[SevenNet-l3i5 (machine-learned potential)] Mg2Ti3O8 [P63mc, no. 186], -0.75% uniaxial strain along [0001]: V/N = 11.2 Å³/atom
[PET-OMAD-S (machine-learned potential)] ordered Hf0.4Ti0.6N [R-3m, no. 166], -1% uniaxial strain along [0001]: V/N = 10.1 Å³/atom
[DFT (PBE)] ordered Zr0.5Ti0.5Si2 [F222, no. 22]: V/N = 15.5 Å³/atom
[r2SCAN meta-GGA] β-Ti, at 2 GPa: V/N = 16.9 Å³/atom [observed: Ti (Im-3m) at ambient pressure: volume 17.68 Å³/atom (298 K, diffraction)]
[r2SCAN meta-GGA] Zn3P2 [Pn-3m]: V/N = 18.0 Å³/atom [observed: Zn3P2 (P42/nmc): volume 18.59 Å³/atom (diffraction)]
[DFT (PBEsol)] ordered Sn0.25Si0.75O2 [Immm, no. 71], -3% biaxial strain in the (010) plane: V/N = 8.5 Å³/atom
[PBE+D3(BJ)] NaOH [P4/nmm, no. 129]: V/N = 10.4 Å³/atom [observed: NaOH (P21/m): volume 10.98 Å³/atom (diffraction)]
[r2SCAN meta-GGA] Mo2Pt4NiSi5 [Pm, no. 6]: V/N = 14.7 Å³/atom
[r2SCAN meta-GGA] NbSiO4 [I41md, no. 109]: V/N = 9.7 Å³/atom
[DFT-LDA] GeSc2SeTe3 [Imm2], -3% uniaxial strain along [010]: V/N = 25.1 Å³/atom
[DFT (PBEsol)] RuB2 [Pmmn, no. 59]: V/N = 8.8 Å³/atom [observed: volume 8.97 Å³/atom (diffraction)]
[SevenNet-l3i5 (machine-learned potential)] VWO5 [I4mm, no. 107], at 1.5 GPa: V/N = 17.3 Å³/atom